Relaxed structures from a DFT study of interstitial Pt in CdS (F-43m)

They can include metastable forms and reference structures, such as a clean host or a free molecule. Learned potentials proposed many of the starting structures, and made any amorphous part.

A periodic cell (Cd27PtS27, charge +4), relaxed in r2SCAN:
55
Lattice="-8.8163 0 8.8163 0 8.8163 8.8163 -8.8163 8.8163 0" pbc="T T T"
Cd -0.099 0.131 0.13
Cd -2.874 2.882 0.072
Cd -5.764 5.763 0.149
Cd -2.719 0.187 2.771
Cd -0.082 2.858 2.839
Cd -5.859 2.984 2.944
Cd -2.998 5.848 2.934
Cd -8.754 5.869 3.003
Cd -5.851 8.776 2.998
S -4.401 4.386 4.434
S -7.308 7.321 4.44
S -10.232 10.288 4.473
Cd -5.897 0.384 5.825
Cd -2.971 2.936 5.886
Cd -8.832 2.99 5.895
Cd -5.854 5.869 5.907
Cd -0.442 5.888 5.872
Cd -8.751 8.772 5.898
Cd -2.967 8.818 5.909
Cd -11.646 5.771 5.98
Cd -5.728 11.617 6.017
S -10.289 7.358 7.331
S -7.331 4.385 7.353
S -4.38 7.321 7.369
S -13.189 10.26 7.398
S -7.342 10.268 7.361
S -10.305 13.14 7.417
Cd -8.841 5.853 8.746
Cd -5.882 2.948 8.799
Cd -5.846 8.815 8.78
Cd -11.769 14.683 8.824
Cd -11.718 8.776 8.851
Cd -8.766 11.716 8.861
S -7.435 7.403 10.194
S -10.257 4.426 10.315
S -13.218 7.356 10.3
S -16.103 10.268 10.325
S -10.303 10.29 10.267
S -4.424 10.252 10.323
S -13.179 13.156 10.295
S -7.358 13.209 10.308
S -10.244 16.102 10.301
Cd -5.911 5.911 11.351
Cd -8.846 8.838 11.722
Cd -11.709 11.718 11.797
S -10.363 7.399 13.146
S -13.2 10.264 13.223
S -7.428 10.351 13.153
S -10.281 13.223 13.212
S -13.351 15.974 13.339
S -15.984 13.263 13.374
Pt -15.225 15.166 14.285
S -10.256 10.259 16.154
S -16.082 16.026 16.165
S -13.147 13.156 16.252

A periodic cell (Cd27PtS27, charge +2), relaxed in r2SCAN:
55
Lattice="-8.8163 0 8.8163 0 8.8163 8.8163 -8.8163 8.8163 0" pbc="T T T"
Cd -0.128 0.103 0.12
Cd -2.874 2.843 0.055
Cd -2.856 0.061 2.833
Cd -0.103 2.788 2.849
Cd -5.853 3.018 2.912
Cd -8.755 5.864 2.988
Cd -5.839 8.765 2.958
S -4.375 4.417 4.409
S -7.311 7.335 4.43
S -10.312 10.201 4.45
Cd -8.829 3.025 5.9
Cd -2.889 3.006 5.855
Cd -5.853 5.868 5.889
Cd -0.3 6.041 5.946
Cd -8.789 8.758 5.907
Cd -2.958 8.804 5.856
Cd -5.786 0.489 5.971
Cd -11.73 5.854 5.995
Cd -5.728 11.585 5.997
S -4.378 7.331 7.348
S -7.332 4.424 7.377
S -10.288 7.363 7.392
S -7.366 10.256 7.36
S -10.229 13.214 7.38
S -13.07 10.465 7.501
Cd -14.582 5.851 8.819
Cd -8.834 5.87 8.813
Cd -2.938 5.851 8.777
Cd -5.866 8.816 8.761
Cd -5.885 3.019 8.871
Cd -11.684 8.857 8.888
Cd -8.746 11.759 8.857
S -7.408 7.426 10.226
S -10.265 4.371 10.298
S -13.19 7.359 10.267
S -16.114 10.221 10.268
S -4.436 10.233 10.317
S -10.225 10.335 10.329
S -13.152 13.226 10.319
S -7.309 13.284 10.261
S -10.27 16.095 10.298
Cd -5.756 6.073 11.421
Cd -11.77 5.863 11.712
Cd -8.761 8.887 11.799
Cd -11.688 11.767 11.808
S -10.328 7.401 13.131
S -13.179 10.253 13.183
S -7.346 10.415 13.22
S -16.114 12.903 13.239
S -10.295 13.289 13.257
S -13.445 16.138 13.54
Pt -15.275 14.754 14.072
S -15.839 16.118 15.9
S -10.245 10.234 16.121
S -13.132 13.107 16.246

A periodic cell (Cd27PtS27), relaxed in r2SCAN with forces of up to 0.19 eV/Å left:
55
Lattice="-8.8163 0 8.8163 0 8.8163 8.8163 -8.8163 8.8163 0" pbc="T T T"
Cd -5.867 8.697 2.843
Cd -2.872 0.132 2.876
Cd -5.87 2.974 2.898
S -4.383 4.407 4.378
S -7.337 7.31 4.376
S -10.218 10.325 4.406
Cd -8.802 2.984 5.836
Cd -8.883 8.712 5.824
Cd -5.866 0.105 5.858
Cd -2.902 2.978 5.862
Cd -5.856 5.869 5.857
Cd -2.841 8.706 5.87
Cd -5.883 10.974 5.886
S -7.335 4.415 7.332
S -10.306 7.299 7.316
S -4.375 7.314 7.34
S -13.18 10.326 7.342
S -10.251 13.234 7.352
S -7.462 10.036 7.465
Cd -8.808 0.086 8.828
Cd -5.838 2.987 8.796
Cd -8.81 5.899 8.804
Cd -11.734 8.807 8.779
Cd -8.816 11.748 8.805
Cd -11.707 14.699 8.826
Cd -5.83 8.708 8.888
S -13.187 7.298 10.225
S -4.404 10.319 10.226
S -7.353 13.226 10.242
S -10.237 4.365 10.263
S -7.326 7.297 10.314
S -16.088 10.293 10.279
S -10.286 10.275 10.268
S -13.187 13.24 10.286
S -10.259 16.205 10.27
Cd -11.721 5.858 11.704
Cd -8.799 8.819 11.719
Cd -17.558 11.743 11.725
Cd -11.76 11.749 11.742
Cd -8.818 14.689 11.707
Cd -14.563 14.751 11.795
S -13.099 10.047 13.101
S -16.263 13.428 13.116
S -10.238 7.304 13.173
S -7.35 10.323 13.174
S -10.283 13.225 13.171
S -13.172 16.356 13.168
Cd -11.779 14.752 14.538
Pt -14.503 13.516 14.575
Cd -17.607 14.763 14.759
S -10.261 10.283 16.099
S -16.164 16.292 16.159
S -13.03 13.449 16.316
Cd -11.693 11.721 17.588
Cd -14.771 14.739 17.577

A periodic cell (Cd27PtS27, charge +1, atomic moments summing to 0.8 μB), relaxed in r2SCAN with forces of up to 0.15 eV/Å left:
55
Lattice="-8.8163 0 8.8163 0 8.8163 8.8163 -8.8163 8.8163 0" pbc="T T T"
Cd -2.861 0.128 2.868
Cd -5.864 2.978 2.902
Cd -5.884 8.706 2.854
S -4.383 4.404 4.38
S -7.341 7.309 4.383
S -10.216 10.318 4.417
Cd -8.788 2.979 5.833
Cd -8.883 8.697 5.836
Cd -5.864 0.117 5.856
Cd -2.905 2.98 5.86
Cd -5.853 5.866 5.851
Cd -2.853 8.709 5.889
Cd -5.875 10.937 5.866
S -7.327 4.409 7.325
S -10.324 7.277 7.334
S -4.382 7.308 7.343
S -13.176 10.326 7.335
S -10.249 13.236 7.346
S -7.455 10.05 7.461
Cd -8.81 0.086 8.82
Cd -11.665 2.884 8.805
Cd -5.837 2.981 8.787
Cd -8.79 5.872 8.793
Cd -14.788 5.994 8.832
Cd -11.742 8.827 8.783
Cd -8.819 11.763 8.811
Cd -11.71 14.698 8.826
Cd -5.832 8.696 8.888
S -13.174 7.321 10.244
S -4.409 10.315 10.224
S -7.345 13.231 10.242
S -10.247 4.381 10.268
S -7.332 7.277 10.332
S -16.089 10.295 10.273
S -10.271 10.271 10.259
S -13.185 13.227 10.282
S -10.257 16.204 10.262
Cd -11.734 5.86 11.723
Cd -8.794 8.832 11.728
Cd -17.598 11.71 11.691
Cd -11.738 11.754 11.729
Cd -8.818 14.695 11.706
Cd -14.533 14.766 11.755
S -13.086 10.054 13.089
S -10.252 7.325 13.165
S -7.341 10.324 13.169
S -10.277 13.222 13.176
S -16.26 13.393 13.184
S -13.168 16.347 13.171
Pt -14.445 13.523 14.491
Cd -11.74 14.767 14.525
Cd -8.851 6.002 14.778
S -10.261 10.291 16.095
S -16.156 16.29 16.15
S -13.135 13.399 16.297

A periodic cell (Cd27PtS27, charge +3, atomic moments summing to 0.7 μB), relaxed in r2SCAN:
55
Lattice="-8.8163 0 8.8163 0 8.8163 8.8163 -8.8163 8.8163 0" pbc="T T T"
Cd -0.069 0.11 0.095
Cd -2.873 2.88 0.064
Cd -5.767 5.787 0.11
Cd -2.741 0.164 2.797
Cd -0.046 2.882 2.868
Cd -5.859 2.987 2.924
Cd -2.977 5.849 2.933
Cd -8.762 5.863 2.995
Cd -5.853 8.768 2.989
S -4.397 4.386 4.424
S -7.314 7.315 4.438
S -10.234 10.281 4.466
Cd -5.905 0.373 5.836
Cd -2.962 2.937 5.88
Cd -8.843 2.994 5.892
Cd -5.857 5.858 5.901
Cd -0.394 5.912 5.919
Cd -8.765 8.763 5.9
Cd -2.977 8.816 5.902
Cd -11.678 5.794 5.979
Cd -5.754 11.614 6.008
S -10.285 7.349 7.348
S -7.332 4.382 7.355
S -4.387 7.315 7.366
S -13.184 10.275 7.401
S -7.356 10.26 7.37
S -10.309 13.148 7.416
Cd -5.883 2.944 8.81
Cd -8.831 5.851 8.762
Cd -5.853 8.81 8.78
Cd -11.774 14.682 8.829
Cd -11.72 8.784 8.854
Cd -8.777 11.718 8.864
S -7.417 7.391 10.21
S -10.256 4.41 10.312
S -13.209 7.348 10.303
S -4.421 10.245 10.315
S -16.111 10.258 10.319
S -10.299 10.289 10.285
S -13.19 13.165 10.298
S -7.352 13.225 10.289
S -10.245 16.108 10.292
Cd -5.859 5.945 11.41
Cd -8.837 8.829 11.734
Cd -11.719 11.724 11.799
S -10.353 7.391 13.169
S -13.21 10.263 13.221
S -7.424 10.366 13.153
S -10.295 13.237 13.219
S -16.06 13.182 13.345
S -13.336 16.067 13.382
Pt -15.243 15.097 14.214
S -10.259 10.25 16.148
S -16.024 16.084 16.128
S -13.153 13.145 16.244

A periodic cell (Cd27PtS27, charge +2), relaxed in r2SCAN:
55
Lattice="-8.8163 0 8.8163 0 8.8163 8.8163 -8.8163 8.8163 0" pbc="T T T"
Cd -2.837 0.429 2.838
Cd -5.976 8.414 2.844
Cd -5.918 3.044 2.903
Cd -2.897 5.775 2.899
S -4.408 4.401 4.41
S -7.488 7.127 4.436
S -10.136 10.494 4.438
Cd -11.809 6.444 5.826
Cd -8.817 8.814 5.793
Cd -5.826 11.196 5.832
Cd -2.903 3.042 5.918
Cd -5.922 5.773 5.921
Cd -5.985 0.427 5.983
Cd -2.838 8.41 5.977
S -7.402 4.319 7.401
S -10.232 7.432 7.404
S -7.393 10.178 7.4
S -10.228 13.285 7.403
S -4.433 7.125 7.488
S -13.198 10.493 7.498
Cd -8.818 0.011 8.818
Cd -8.816 5.862 8.818
Cd -11.844 8.812 8.818
Cd -5.789 8.81 8.819
Cd -8.816 11.752 8.819
Cd -14.737 11.831 9.03
Cd -11.705 14.634 9.009
S -4.436 10.494 10.14
S -10.23 4.32 10.238
S -13.199 7.127 10.151
S -7.395 7.429 10.237
S -10.234 10.175 10.24
S -7.403 13.29 10.235
S -16.102 10.161 10.35
S -10.349 16.276 10.347
S -13.21 13.217 10.752
Cd -17.418 11.831 11.719
Cd -9.016 14.637 11.707
Cd -5.819 6.437 11.808
Cd -8.814 8.809 11.844
Cd -11.804 11.197 11.8
S -10.143 7.123 13.203
S -13.219 9.676 13.228
S -7.497 10.494 13.199
S -15.697 13.217 13.241
Pt -13.223 13.227 13.228
S -10.752 13.223 13.216
S -13.227 16.775 13.225
Cd -9.035 11.831 14.733
Cd -17.432 14.63 14.742
S -13.234 13.224 15.702
S -10.35 10.164 16.107
S -16.104 16.274 16.107
Cd -11.717 11.833 17.425
Cd -14.742 14.634 17.44

A periodic cell (Cd27PtS27, charge +1, atomic moments summing to 0.8 μB), relaxed in r2SCAN with forces of up to 0.13 eV/Å left:
55
Lattice="-8.8163 0 8.8163 0 8.8163 8.8163 -8.8163 8.8163 0" pbc="T T T"
Cd -2.971 2.957 0.028
Cd -8.788 8.791 0.028
Cd -5.898 2.959 2.972
Cd -8.824 11.756 2.964
S -4.308 4.354 4.363
S -7.5 7.291 4.395
S -10.299 10.268 4.398
Pt -8.123 5.29 5.669
Cd -5.536 5.983 5.77
Cd -11.788 5.948 5.926
Cd -8.894 8.826 5.913
Cd -11.723 11.724 5.903
Cd -5.898 11.767 5.891
Cd -8.816 14.688 5.892
S -7.36 10.259 7.322
S -10.365 7.413 7.43
S -4.372 7.399 7.395
S -13.228 10.268 7.354
S -10.287 13.21 7.358
S -7.335 4.374 7.557
Cd -14.669 5.866 8.804
Cd -5.909 8.855 8.838
Cd -8.831 11.716 8.793
Cd -11.764 14.664 8.812
Cd -8.886 5.948 8.863
Cd -11.81 8.865 8.915
Cd -14.586 11.642 8.952
S -7.321 13.167 10.23
S -10.352 16.192 10.247
S -10.271 4.375 10.283
S -13.24 7.305 10.339
S -7.338 7.342 10.288
S -10.285 10.307 10.342
S -4.433 10.296 10.297
S -13.21 13.228 10.338
S -16.162 10.233 10.354
Cd -8.825 14.685 11.509
Cd -11.683 5.871 11.737
Cd -8.817 8.787 11.744
Cd -5.908 5.885 11.778
Cd -14.636 8.819 11.783
Cd -2.977 8.835 11.76
Cd -11.732 11.788 11.797
S -10.277 7.339 13.243
S -7.309 10.208 13.204
S -16.173 13.214 13.237
S -13.235 16.156 13.221
S -13.203 10.29 13.261
S -10.225 13.348 13.271
Cd -11.716 8.827 14.704
Cd -8.85 11.5 14.673
Cd -14.685 17.592 14.721
S -10.298 10.255 16.235
S -13.214 13.21 16.152
S -16.161 16.138 16.187

A periodic cell (Cd27PtS27, charge +1, atomic moments summing to 0.8 μB), relaxed in r2SCAN:
55
Lattice="-8.8163 0 8.8163 0 8.8163 8.8163 -8.8163 8.8163 0" pbc="T T T"
Cd -2.865 2.845 0.061
Cd -0.087 2.81 2.847
Cd -5.846 2.994 2.913
Cd -8.779 5.886 2.963
Cd -5.846 8.799 2.955
S -4.377 4.411 4.412
S -7.314 7.339 4.425
S -10.3 10.222 4.428
Cd -5.818 0.348 5.939
Cd -8.831 2.999 5.899
Cd -2.894 2.973 5.857
Cd -5.852 5.875 5.887
Cd -0.26 5.983 5.94
Cd -8.79 8.793 5.896
Cd -11.735 5.865 5.969
Cd -5.771 11.684 5.961
S -7.327 4.415 7.367
S -4.378 7.334 7.353
S -10.277 7.368 7.38
S -7.345 10.277 7.354
S -10.258 13.203 7.391
S -13.111 10.407 7.455
Cd -14.599 5.866 8.82
Cd -8.823 5.877 8.801
Cd -5.853 8.835 8.772
Cd -11.74 14.693 8.811
Cd -8.807 17.613 8.808
Cd -5.887 2.98 8.857
Cd -11.69 8.858 8.874
Cd -8.751 11.759 8.854
S -7.376 7.404 10.22
S -10.262 4.396 10.294
S -13.188 7.367 10.281
S -16.132 10.228 10.265
S -4.409 10.238 10.321
S -10.22 10.313 10.334
S -13.16 13.208 10.298
S -7.309 13.271 10.275
S -10.265 16.141 10.293
Cd -5.79 5.991 11.485
Cd -11.765 5.872 11.725
Cd -8.753 8.837 11.801
Cd -11.697 11.761 11.8
Cd -11.758 17.605 11.753
S -10.336 7.396 13.167
S -13.193 10.275 13.208
S -7.346 10.385 13.217
S -16.14 12.983 13.221
S -10.283 13.273 13.25
S -13.284 16.202 13.429
Pt -15.301 14.871 14.074
Cd -11.77 8.832 14.693
S -10.236 10.238 16.149
S -15.961 16.198 16.092
S -13.128 13.133 16.252

A periodic cell (Cd27PtS27, charge +3, atomic moments summing to 0.7 μB), relaxed in r2SCAN:
55
Lattice="-8.8163 0 8.8163 0 8.8163 8.8163 -8.8163 8.8163 0" pbc="T T T"
Cd -8.792 5.871 2.954
S -4.469 4.476 4.321
S -7.323 7.352 4.371
S -10.085 10.371 4.495
Pt -9.413 12.284 5.568
Cd -3.356 2.939 5.842
Cd -8.808 2.953 5.859
Cd -11.694 5.859 5.863
Cd -5.906 5.907 5.87
Cd -5.824 11.691 5.907
Cd -8.671 8.722 5.969
S -7.33 4.407 7.323
S -10.276 7.357 7.322
S -4.388 7.352 7.304
S -13.258 10.234 7.402
S -7.266 10.244 7.409
S -10.195 13.183 7.45
Cd -5.897 2.982 8.8
Cd -8.79 5.896 8.751
Cd -11.714 8.79 8.823
Cd -2.992 6.036 8.873
Cd -5.809 8.788 8.856
Cd -8.69 11.653 8.954
S -10.369 4.469 10.154
S -13.243 7.359 10.23
S -16.115 10.238 10.238
S -7.361 7.335 10.293
S -10.307 10.288 10.276
S -4.373 10.33 10.282
S -13.179 13.218 10.261
S -7.325 13.261 10.28
S -10.221 16.195 10.292
Cd -8.867 2.955 11.34
Cd -5.608 6.142 11.547
Cd -2.964 8.817 11.646
Cd -11.785 5.903 11.681
Cd -14.655 8.801 11.746
Cd -8.806 8.88 11.727
Cd -5.916 11.758 11.724
Cd -11.71 11.771 11.775
S -10.384 7.437 13.113
S -13.239 10.316 13.168
S -7.341 10.291 13.208
S -10.256 13.228 13.208
S -16.369 13.016 13.276
S -13.144 16.233 13.26
Cd -8.805 6.265 14.543
Cd -11.793 8.898 14.668
Cd -5.91 8.854 14.675
S -10.279 10.286 16.124
S -13.245 13.253 16.086
S -16.132 16.155 16.156
Cd -11.794 11.762 17.512
Cd -8.811 8.847 17.562
Cd -14.664 14.675 17.616

A periodic cell (Cd27PtS27, charge +2), relaxed in r2SCAN:
55
Lattice="-8.8163 0 8.8163 0 8.8163 8.8163 -8.8163 8.8163 0" pbc="T T T"
Cd -5.917 5.945 0.067
Cd -2.947 5.958 3.015
Cd -5.854 8.794 3.03
Cd -5.927 2.989 3.074
Cd -8.701 5.708 3.08
Cd -11.836 8.968 3.315
S -4.353 4.345 4.422
S -7.353 7.297 4.443
S -10.195 10.338 4.507
Cd -8.665 3.005 5.811
Cd -5.921 5.769 5.86
Cd -11.716 5.926 5.887
Cd -0.055 5.883 5.883
Cd -8.774 8.797 5.937
Cd -3.032 8.789 5.922
Cd -5.937 11.789 5.859
Cd -14.658 8.77 5.95
Cd -11.732 11.739 5.96
S -4.473 7.219 7.307
S -7.357 4.341 7.431
S -10.274 7.347 7.373
S -13.221 10.259 7.38
S -7.319 10.287 7.361
S -10.246 13.187 7.371
Cd -3.056 5.704 8.736
Cd -5.864 8.784 8.748
Cd -11.818 3.419 8.787
Cd -8.771 5.947 8.842
Cd -17.295 9.006 8.777
Cd -8.825 11.695 8.828
Cd -11.757 8.799 8.851
Cd -14.632 11.739 8.873
Pt -2.317 8.88 9.482
S -4.157 10.248 10.034
S -13.241 7.353 10.333
S -7.303 7.399 10.301
S -10.295 10.267 10.309
S -7.302 13.135 10.29
S -10.304 15.842 10.311
S -10.26 4.536 10.351
S -16.087 10.348 10.424
S -13.232 13.188 10.369
Cd -5.921 5.868 11.747
Cd -8.851 8.793 11.747
Cd -8.85 3 11.762
Cd -11.776 11.69 11.784
S -16.205 13.267 13.236
S -13.256 16.131 13.241
S -10.301 7.407 13.298
S -7.322 10.201 13.251
S -13.247 10.291 13.294
S -10.308 13.136 13.297
S -13.359 13.386 16.074
S -16.201 16.156 16.174
S -10.575 10.246 16.461

A periodic cell (Cd27PtS27, charge +1, atomic moments summing to 0.8 μB), relaxed in r2SCAN with forces of up to 0.13 eV/Å left:
55
Lattice="-8.8163 0 8.8163 0 8.8163 8.8163 -8.8163 8.8163 0" pbc="T T T"
Cd -2.96 0.089 2.949
Cd -5.884 2.973 2.939
Cd -8.702 5.902 3.007
S -4.416 4.442 4.386
S -7.285 7.415 4.432
S -10.292 10.348 4.4
Cd -8.835 8.873 5.842
Cd -2.959 3.02 5.872
Cd -5.933 5.833 5.851
S -10.071 13.158 7.225
S -7.518 4.41 7.256
S -10.315 7.389 7.281
S -4.506 7.507 7.297
S -13.235 10.322 7.289
S -7.311 10.298 7.282
Pt -4.745 5.653 8.55
Cd -5.962 2.97 8.652
Cd -11.791 8.84 8.75
Cd -8.702 0.136 8.775
Cd -14.687 5.916 8.779
Cd -8.906 5.92 8.776
Cd -8.7 11.729 8.813
Cd -10.968 14.8 8.793
Cd -5.978 8.911 8.894
S -13.23 7.379 10.249
S -10.281 10.294 10.194
S -10.312 4.417 10.257
S -7.442 7.373 10.262
S -4.421 10.32 10.278
S -16.104 10.381 10.28
S -7.323 13.261 10.274
S -13.349 13.188 10.376
S -10.076 16.35 10.413
Cd -8.837 2.989 11.73
Cd -11.787 5.896 11.697
Cd -14.669 8.864 11.719
Cd -8.878 8.855 11.736
Cd -11.674 11.714 11.714
Cd -5.965 5.997 11.77
S -10.325 13.28 13.147
S -10.283 7.308 13.189
S -13.181 10.304 13.191
S -7.387 10.307 13.182
S -16.123 13.21 13.177
S -13.23 16.203 13.178
Cd -8.695 5.929 14.596
Cd -11.667 8.85 14.594
Cd -5.885 8.869 14.634
Cd -8.937 11.737 14.596
Cd -14.651 11.783 14.66
Cd -11.786 14.734 14.657
S -13.22 13.251 16.136
S -16.144 16.211 16.134
S -10.313 10.277 16.16
Cd -11.781 11.784 17.606

A periodic cell (Cd27PtS27, charge +1, atomic moments summing to 0.8 μB), relaxed in r2SCAN with forces of up to 0.11 eV/Å left:
55
Lattice="-8.8163 0 8.8163 0 8.8163 8.8163 -8.8163 8.8163 0" pbc="T T T"
Cd -5.953 5.925 0.067
Cd -0.033 2.941 2.909
Cd -2.99 5.921 2.961
Cd -5.976 8.838 2.979
S -4.393 4.368 4.392
S -7.394 7.274 4.412
S -10.317 10.262 4.378
Cd -5.861 5.841 5.844
Cd -8.835 8.795 5.804
Cd -5.997 11.633 5.761
Cd -5.911 0.005 5.906
Cd -0.037 5.856 5.893
Cd -2.967 8.761 5.865
Cd -11.772 11.731 5.884
S -7.282 4.324 7.317
S -4.426 7.298 7.338
S -13.198 10.221 7.349
S -7.402 10.211 7.332
S -10.301 13.179 7.347
S -10.257 7.256 7.493
Pt -11.539 5.269 8.117
Cd -8.55 5.853 8.823
Cd -5.89 8.779 8.78
Cd -14.668 11.677 8.816
Cd -8.843 11.72 8.81
Cd -11.774 14.654 8.804
Cd -8.82 17.578 8.811
Cd -11.792 8.784 8.877
Cd -2.91 11.486 8.869
S -10.316 4.513 10.224
S -10.272 10.226 10.285
S -4.475 10.236 10.308
S -16.22 10.276 10.273
S -13.232 13.171 10.276
S -7.353 13.157 10.269
S -10.307 16.122 10.27
S -13.313 7.379 10.354
S -7.29 7.361 10.352
Cd -2.946 8.794 11.712
Cd -11.773 11.684 11.705
Cd -8.805 14.658 11.678
Cd -8.819 8.808 11.794
Cd -5.915 11.75 11.791
Cd -14.68 14.633 11.751
S -10.242 13.135 13.119
S -10.29 7.317 13.23
S -13.231 10.242 13.217
S -16.213 13.208 13.202
S -13.274 16.19 13.187
S -7.362 10.273 13.255
Cd -11.658 14.759 14.342
Cd -8.855 11.752 14.72
S -10.274 10.191 16.13
S -16.184 16.133 16.149
S -13.436 13.185 16.151

A periodic cell (Cd27PtS27, charge +2), relaxed in r2SCAN:
55
Lattice="-8.8163 0 8.8163 0 8.8163 8.8163 -8.8163 8.8163 0" pbc="T T T"
Cd -0.094 0.047 0.058
Cd -2.879 2.833 0.061
Cd -2.807 0.088 2.79
Cd -0.091 2.775 2.83
Cd -5.861 3.011 2.92
Cd -2.961 5.856 2.9
Cd -8.763 5.859 2.994
Cd -5.848 8.759 2.955
S -4.383 4.411 4.415
S -7.317 7.328 4.433
S -10.304 10.203 4.449
Cd -8.848 3.02 5.894
Cd -2.897 2.996 5.857
Cd -5.862 5.862 5.897
Cd -8.794 8.751 5.91
Cd -2.981 8.806 5.869
Cd -5.806 0.476 5.966
Cd -11.758 5.846 5.989
Cd -0.344 6.039 5.97
Cd -5.749 11.574 6.018
S -7.348 4.414 7.374
S -4.391 7.323 7.363
S -10.309 7.355 7.38
S -7.38 10.241 7.381
S -10.252 13.199 7.402
S -13.084 10.451 7.492
Cd -14.589 5.84 8.828
Cd -2.967 5.833 8.802
Cd -8.861 5.859 8.799
Cd -5.886 8.794 8.782
Cd -5.901 3.003 8.863
Cd -11.696 8.851 8.884
Cd -8.761 11.747 8.875
S -7.436 7.4 10.233
S -16.125 10.193 10.248
S -10.273 4.363 10.303
S -13.195 7.351 10.27
S -4.448 10.224 10.321
S -10.246 10.322 10.338
S -13.188 13.209 10.334
S -7.318 13.274 10.269
S -10.262 16.082 10.281
Cd -5.797 6.047 11.445
Cd -8.777 8.873 11.803
Cd -11.709 11.755 11.816
S -10.349 7.4 13.143
S -13.203 10.248 13.193
S -7.363 10.407 13.218
S -16.133 12.884 13.253
S -10.315 13.286 13.255
S -13.498 16.107 13.549
Pt -15.324 14.738 14.101
S -15.867 16.118 15.932
S -10.254 10.227 16.124
S -13.143 13.097 16.253

A periodic cell (Cd27PtS27, charge +1, atomic moments summing to 0.8 μB), relaxed in r2SCAN:
55
Lattice="-8.8163 0 8.8163 0 8.8163 8.8163 -8.8163 8.8163 0" pbc="T T T"
Cd -2.873 2.86 0.067
Cd -0.097 2.824 2.845
Cd -5.866 2.983 2.917
Cd -2.965 5.866 2.934
Cd -8.796 5.882 2.966
Cd -5.861 8.794 2.963
S -4.397 4.396 4.421
S -7.327 7.33 4.43
S -10.298 10.231 4.433
Cd -5.856 0.294 5.905
Cd -8.841 2.981 5.89
Cd -2.919 2.952 5.867
Cd -5.866 5.868 5.896
Cd -8.795 8.793 5.898
Cd -2.972 8.836 5.895
Cd -11.737 5.848 5.962
Cd -0.276 5.965 5.971
Cd -5.786 11.684 5.97
S -7.339 4.394 7.362
S -4.395 7.329 7.363
S -10.28 7.352 7.372
S -7.357 10.274 7.364
S -13.144 10.355 7.429
S -10.287 13.181 7.406
Cd -5.889 2.953 8.837
Cd -14.618 5.85 8.84
Cd -8.823 5.868 8.796
Cd -5.862 8.838 8.785
Cd -11.752 14.695 8.824
Cd -8.82 17.624 8.821
Cd -11.716 8.824 8.861
Cd -8.781 11.736 8.868
S -7.376 7.386 10.223
S -10.275 4.409 10.3
S -13.206 7.351 10.296
S -16.141 10.231 10.276
S -4.415 10.244 10.324
S -10.25 10.276 10.329
S -13.172 13.183 10.288
S -7.335 13.253 10.282
S -10.277 16.143 10.299
Cd -5.791 5.965 11.488
Cd -8.781 8.799 11.796
Cd -11.711 11.739 11.795
Cd -11.759 17.621 11.759
S -10.353 7.383 13.197
S -13.209 10.272 13.218
S -7.37 10.36 13.202
S -16.152 12.989 13.229
S -10.295 13.253 13.242
S -13.279 16.177 13.404
Pt -15.319 14.877 14.082
S -15.991 16.179 16.116
S -10.25 10.243 16.159
S -13.141 13.139 16.254
